DFT results

When Zn3SeTe2 (space group No. 164) is calculated with PBE, the mean density of states in a window of roughly ±0.2 eV centred on EF is 0.385 states/eV per atom. When tungsten(IV) sulfide (space group No. 194) (uniaxial ε_[11-20] = +2.4%, ε⊥ = 0) is calculated with MACE-MPA-0+D3(BJ) (machine-learned potential), the ΔE vs. the undeformed cell is 8.041 meV/atom and the uniaxial stress (tension positive) is 5.765 GPa. When δ-tungsten mononitride is calculated with PW91+SOC, the calculated band gap is 0.0 eV. We ran PBE on beta-YPS (+0.8% uniaxial strain parallel to [001]) and found that its distance from O to its farthest first-shell neighbor is 1.651 angstrom and its mean strain normal to the load axis is -0.263 %. We ran PBEsol on TiSn (space group No. 194) and found that its crystallographic density Dx is 5.652 g/cm³, its average nearest-neighbor distance is 2.555 angstrom, its lattice parameter a is 4.826 angstrom, its lattice parameter c is 9.706 angstrom and its average Ti-site bond length (4 nearest neighbors) is 2.614 angstrom. Experiment gives LaAlO3 (R-3c) a band gap of 5.6 eV (single crystal, optical measurement). When rhombohedral lanthanum aluminium oxide is calculated with r²SCAN0, the calculated band gap is 6.7 eV. We ran PBE on ordered Hf0.25Zr0.5Ti0.25O2 (space group No. 25) and found that its lattice parameter a is 3.564 angstrom, its lattice constant b is 3.567 angstrom, its lattice parameter c is 10.54 angstrom, its crystallographic density Dx is 6.650 g/cm³ and its average nearest-neighbor distance is 2.031 angstrom. When ordered TiSi0.5Ge0.5 (space group No. 10) is calculated with PET-OMAD-S (machine-learned potential), the lowest optical phonon frequency at Γ (imaginary shown as negative) is 127.0 cm⁻¹. We ran LDA on ordered Cd0.5Zn0.5S (space group No. 8) (-0.5% uniaxial strain parallel to [001]) and found that its CBM effective mass is 0.15 m₀. We ran PET-MAD-S 1.6 (machine-learned potential) on Ag4Cu5Sn2Sb (space group No. 8) (-1.5% (001) biaxial strain) (remark: doubtful: it relaxed to a cell whose proportions differ from the given one's by over 8%) and found that its ΔE vs. the undeformed cell is 1.486 meV/atom and its average in-plane normal stress (+ tensile, − compressive) is -0.970 GPa. When YSc2InN4 (space group No. 10) (uniaxial ε_[001] = +1%, ε⊥ = 0) is calculated with r2SCAN, the hole effective mass (harmonic mean over directions) is 0.448 m₀, the ΔE vs. the undeformed cell is 1.353 meV/atom and the uniaxial stress (tension positive) is 3.642 GPa. We ran PBEsol on ordered Sc0.4In0.2Al0.4N (space group No. 160) (R3m chemical order, 12% hetero-pairs) and found that its CBM effective mass is 0.58 m₀. When Ti2Ru4RhAl3 (space group P4mm) (-1.5% biaxial strain in the (110) plane) is calculated with PBEsol, the strain component in the direction normal to (110) is 1.111 %. We ran r²SCAN+rVV10 on WSTe (space group No. 164) (-1.5% (0001) biaxial strain) and found that its calculated band gap is 0.3 eV. When a two-dimensional (2D) nanosheet of germanium is calculated with r2SCAN (remark: doubtful), the mean density of states in a window of roughly ±0.2 eV centred on EF is 0.105 states/eV per atom. We ran PBE on Fe2IrCu5 (space group I4/mmm) (at 8 GPa) and found that its total magnetic moment per atom is 0.8 μB/atom. When FePtPdNi (space group No. 47) (+1% uniaxial strain parallel to [001]) is calculated with PET-OMat-S (machine-learned potential), the ΔE vs. the undeformed cell is 0.686 meV/atom and the uniaxial stress (tension positive) is 1.587 GPa. When K2TaSbO6 (space group Fm-3m) is calculated with AM05, the ΘD (elastic) is 624.7 K. We ran PET-MAD-S 1.6 (machine-learned potential) on TiPdAlAs (space group No. 31) (+0.8% uniaxial strain parallel to [010]) and found that its volume is 17 Å³/atom. We ran r2SCAN on Cd3S2Te (space group No. 156) and found that its volume is 28 Å³/atom. We ran PBE+D3(BJ) on NbWSe4 (space group No. 187) and found that its crystallographic density Dx is 8.008 g/cm³, its average nearest-neighbor distance is 2.564 angstrom, its lattice parameter a is 3.349 angstrom, its lattice parameter c is 12.65 angstrom and its average Nb-site bond length (6 nearest neighbors) is 2.580 angstrom. We ran LDA on TiMo (space group Cmmm) (+3% uniaxial strain along [001], other dimensions held) (remark: without LO-TO splitting) and found that its ω_max(Γ) is 225 cm⁻¹. When GST225 (space group No. 8) (+1.2% uniaxial strain parallel to [010]) is calculated with PBEsol, the ΔE vs. the undeformed cell is 1.703 meV/atom and the uniaxial stress (tension positive) is 1.526 GPa. We ran r²SCAN+D3(BJ) on AlB7N8 (space group No. 8) and found that its CBM effective mass is 1.47 m₀. When In5AlN6 (space group R3) is calculated with PBEsol (remark: doubtful: the gap is so narrow that the bands may be inverted), the CBM effective mass is 0.04 m₀. When ordered Rb0.5K0.5Br0.5I0.5 (space group No. 123) is calculated with revPBE+D3, the ΔEf is -1.9 eV atom⁻¹. When KYS2 (space group No. 166) (+3% (0001) biaxial strain) is calculated with r2SCAN (remark: without LO-TO splitting), the ω_max(Γ) is 259 cm⁻¹. When Fe2Pt2Ni3 (space group No. 139) is calculated with WC, the mean density of states in a window of roughly ±0.2 eV centred on EF is 1.270 states/eV per atom, the spin polarization ratio near the Fermi energy is -64.79 % and the largest atomic spin magnetic moment is 2.800 μ_B. When ordered GaAs0.5Sb0.5 (space group No. 115) is calculated with PBE, the crystallographic density Dx is 6.414 g/cm³, the average nearest-neighbor distance is 2.757 angstrom, the lattice parameter a is 5.350 angstrom, the lattice parameter c is 3.041 angstrom and the average Ga-site bond length (6 nearest neighbors) is 2.875 angstrom. We ran LDA on ordered Ga0.5Sc0.5N (space group No. 115) and found that its average high-frequency dielectric constant is 6.585. When rhombohedral BiAlO3 is calculated with MACE-MPA-0 (machine-learned potential), the volume is 12 Å³/atom. We ran PBE on GaAlNP (space group R3m) (remark: without LO-TO splitting) and found that its ω_max(Γ) is 653 cm⁻¹.